Computed values

Pd3Ir3GeSi2 in P-6 | MACE-MPA-0 (machine-learned potential) | volume 14.5 Å³ per atom
Zn4AlVO8 in P2/m, uniaxial strain ε = +0.8% along [001] | MACE-MPA-0 (machine-learned potential) | energy relative to the unstrained cell 0.373 meV/atom | uniaxial stress, positive in tension 1.406 GPa
MgSe2 in P63/mmc | DFT (LDA) | volume 24.4 Å³ per atom
Hf2TiNb4N7 in Imm2, shear strain of +2.25% between the [100] and [001] directions | PET-MAD-S 1.6 (machine-learned potential) | energy relative to the unstrained cell 3.383 meV/atom | shear stress 4.406 GPa
KLaNb2O6 in P4/mmm | MACE-MPA-0 (machine-learned potential) | lowest optical phonon at the zone centre (negative if imaginary) -51.52 cm⁻¹
ScTaO4 in P21/c | DFT-PBE | density 6.682 g/cm³ | mean distance to the nearest neighbour 1.968 Å | lattice constant a 7.451 Å | lattice constant b 5.194 Å | lattice constant c 7.570 Å | β of the conventional cell 100.4 °
Mg3CdS3Se in Amm2 | DFT-PBE (remark: without LO-TO splitting) | highest zone-center phonon 322 cm⁻¹
ScHfN2F in P-6m2 | DFT-PBE | formation energy -1.60 eV per atom
Fe2Co2Ni in I4mm | DFT-PBEsol | lattice constant a 2.809 Å | lattice constant c 13.73 Å | density 8.838 g/cm³ | mean distance to the nearest neighbour 2.399 Å
RuNb2N3 in I4/mmm | DFT (LDA) | calculated band gap 0.00 eV
PtSn4 in Ccce | PW91 | density of states within about 0.2 eV of the Fermi level 0.335 states/eV per atom
VPtTe4 in C2/m, -2.25% uniaxial strain along [001] | PBE+D3(BJ) | longest distance from Te to its first shell of neighbours 2.709 Å | mean transverse strain 0.943 %
WSnSe4 in P3m1 | r2SCAN+rVV10+SOC (remark: doubtful: it includes the strain energy of another functional's geometry) | formation energy -0.25 eV per atom
Cu6AsPO8 in P23 | DFT-PBEsol | volume 10.9 Å³ per atom
TiIn in Pm-3m | DFT-PBEsol (remark: doubtful) | magnetic moment 0.22 μB per atom
Ti4VC5 in R-3m | PET-OMAD-S (machine-learned potential) (remark: without LO-TO splitting) | highest zone-center phonon 706 cm⁻¹
Pb3Cd3S2Se4 in P4mm, (110) biaxial strain, ε = +0.8% | DFT-r2SCAN | energy relative to the unstrained cell 1.044 meV/atom | mean in-plane stress, positive in tension 0.946 GPa
FeAl in Pm-3m, +2.4% biaxial (001) strain at constant perpendicular cell length | DFT (LDA) | calculated band gap 0.00 eV; vs experimental value: unstrained FeAl (Pm-3m): band gap 0 eV (metallic, no gap)
NiSi in Pmmn, uniaxial strain ε = -2.25% along [100] | LDA (VWN) | density of states within about 0.2 eV of the Fermi level 0.271 states/eV per atom | mean Fermi velocity 5.806 10⁵ m/s
TiW in Cmmm, shear strain of +2.4% between the [010] and [100] directions | PET-MAD-S 1.6 (machine-learned potential) (remark: without LO-TO splitting) | highest zone-center phonon 226 cm⁻¹
KYHf2O6 in Fm-3m | MACE-MPA-0 (machine-learned potential) | longitudinal speed of sound in a polycrystal 6.345 km/s | transverse speed of sound in a polycrystal 3.546 km/s | elastic Debye temperature 489.5 K
MoP in P63/mmc, -1.5% biaxial strain in the (10-10) plane | PET-MAD-S 1.6 (machine-learned potential) | energy relative to the unstrained cell 9.906 meV/atom | mean in-plane stress, positive in tension -7.439 GPa
La2FeAlO6 in I4/m, (110) biaxial strain, ε = +3% | DFT-PBE | lattice constant c 7.990 Å
Al2SiO5 in Pnnm, uniaxial strain ε = +1.5% along [001] | DFT-PBEsol | electron effective mass 0.44 electron masses
ordered InAs0.6Sb0.4 in I-4m2, (001) biaxial strain, ε = -1.6% | DFT-PBEsol | lattice constant a 4.370 Å | lattice constant c 31.72 Å | density 5.716 g/cm³ | mean distance to the nearest neighbour 2.688 Å | shortest distance from Sb to its first shell of neighbours 2.777 Å | longest distance from Sb to its first shell of neighbours 2.780 Å
TlGeI3 in R3m | HSE06@PBE | calculated band gap 1.29 eV
Eu2Ir6Rh6P7 in P-3 | PBE+U | lattice constant a 9.664 Å | lattice constant c 3.897 Å
Cs2TlCoF6 in C2/m | PBE+U | magnetic moment 0.40 μB per atom
corundum-type In2O3 in R-3c, +2% biaxial strain in the (0001) plane | DFT-PBEsol | mean in-plane stress, positive in tension 6.034 GPa
MnSe in P63/mmc, +0.5% biaxial strain in the (10-10) plane | MACE-MPA-0 (machine-learned potential) (remark: without LO-TO splitting) | highest zone-center phonon 173 cm⁻¹
PtAl2 in Fm-3m, on the lattice of PtIn2 | DFT-PBE | elastic constant C44 30.86 GPa
B2 MnZn in Pm-3m, (001) biaxial strain, ε = -1.2% | PET-OMat-S (machine-learned potential) | energy relative to the unstrained cell -0.051 meV/atom | mean in-plane stress, positive in tension 0.184 GPa